With DFT-PBE, we obtain for orthorhombic Na2CaGd2O5 (No. 63) an E_f of -2.7 eV/atom.

Calculations on monoclinic KBSe3 (No. 9) (NM calculation) with r2SCAN+rVV10 yield a calculated minimum vertical gap between the valence and conduction bands of 1.83 eV.

With the Bethe-Salpeter equation (on r2SCAN's bands, from HSE06's gap), we obtain for Cs3Bi2Br9 (P-3m1) (gap: HSE06) an excitation energy of the lowest bright exciton (using the HSE06 band gap) of 2.81 eV.

With r2SCAN+rVV10, we obtain for monoclinic Ba2Cu3O4Br2 (No. 12) an E_f of -1.6 eV/atom.

Calculations on monoclinic Cs2CuHg2O4 (No. 10) with r2SCAN+rVV10 yield a volume of 21 A^3/atom.

With DFT-r2SCAN, we obtain for cubic GdMgIr4 (No. 216) a calculated VBM–CBM gap of 0.0 eV.

Calculations on cubic Ca2AuSb (No. 225) with DFT-PBE yield a calculated VBM–CBM gap of 0.2 eV.

As measured, NiSe (P63/mmc) has a volume of 15.55 Å³/atom (diffraction). Calculations on tetragonal NiSe (No. 129) with DFT-r2SCAN yield a volume of 19 A^3/atom.